r²SCAN+rVV10 predicts that In2PbTe2Se2 (Cccm) has a volume of 32 Å³/atom.
r²SCAN+U+rVV10 gives ilesite (MnSO4·4H2O) a volume of 9 Å³/atom. Measurements on it find a volume of 9.23 Å³/atom (diffraction).
HSE predicts that C15H12ClNO2 (C2) has a calculated band gap of 4.7 eV.
r²SCAN predicts that Cr8FeCu3Se16 (P-4m2) has an energy of formation of -0.7 eV/atom.
r²SCAN predicts that β-USi2 has a colour CIELAB (L*) of 79, a colour CIELAB (a*) of 0.00, a colour CIELAB (b*) of 4 and a colour CIELAB (C*) of 4.
r²SCAN+rVV10 gives C7H8ClNO2 (P2_1/c) an energy above hull of 168 meV/atom, a cohesive energy of 4.84 eV/atom and a density of 1.56 g/cm³.
r²SCAN predicts that HfCuKF7 (Cmcm) has an elastic constant (C11) of 78.3 GPa, an elastic constant (C12) of 25.6 GPa, an elastic constant (C13) of 30.2 GPa, an elastic constant (C22) of 174 GPa, an elastic constant (C23) of 41.6 GPa and an elastic constant (C33) of 131 GPa.
r²SCAN gives BiBa2CsO5 (Immm) a volume of 19 Å³/atom.
r²SCAN gives Ga2Ir2CoMnTi2 (P-4m2) an electrons per atom (filled shells, Ir 5d) of 8.0, a band centre from the Fermi level (filled shells, Ir 5d) of -3.53 eV, an electrons per atom (filled shells, Ga 4s) of 1.2, a band centre from the Fermi level (filled shells, Ga 4s) of -7.95 eV, an electrons per atom (filled shells, Ga 4p) of 2.7 and a band centre from the Fermi level (filled shells, Ga 4p) of -3.99 eV.
r²SCAN predicts that AlFeY (Imma) has a shear modulus of 54.5 GPa, a Young's modulus of 134 GPa, a Poisson ratio of 0.23, a density of 5.09 g/cm³, a hydrostatic bulk modulus of 81.6 GPa and a universal anisotropy index of 0.20.
r²SCAN gives AlGa2Pd4Y (R-3m) a states at the Fermi level of 0.38 per eV per atom.
r²SCAN+U predicts that MnNi3Mg3O8 (R-3m) has an energy of formation of -2.1 eV/atom.
r²SCAN predicts that BeCdGe2P4 (I-4) has an elastic constant (C11) of 129 GPa, an elastic constant (C12) of 55.8 GPa, an elastic constant (C13) of 57.9 GPa, an elastic constant (C33) of 132 GPa, an elastic constant (C44) of 65.0 GPa and an elastic constant (C66) of 63.6 GPa.
r²SCAN gives Al8Mn4Gd (I4/mmm) a permittivity at 633 nm (ε1) of 1.3 and a permittivity at 633 nm (ε2) of 17.
r²SCAN predicts that GaCuIrTi (F-43m) has an electrons per atom (filled shells, Ti 3d) of 2.9, a band centre from the Fermi level (filled shells, Ti 3d) of -2.45 eV, an electrons per atom (filled shells, Ir 5d) of 8.1, a band centre from the Fermi level (filled shells, Ir 5d) of -3.25 eV, an electrons per atom (filled shells, Cu 3d) of 9.7 and a band centre from the Fermi level (filled shells, Cu 3d) of -3.46 eV.
r²SCAN predicts that ZnCuPdTi (F-43m) has a colour CIELAB (L*) of 73, a colour CIELAB (a*) of 1, a colour CIELAB (b*) of 6 and a colour CIELAB (C*) of 6.